First-principles data

[HSE06] rhombohedral ordered In0.4Ga0.6N (#160): calculated smallest direct gap = 1.291 eV, harmonic average of the effective mass of holes over crystal directions = 0.419 mₑ; vs experimental value: In0.4Ga0.6N (alloy, P63mc): band gap 2.05 eV (film, optical transmission)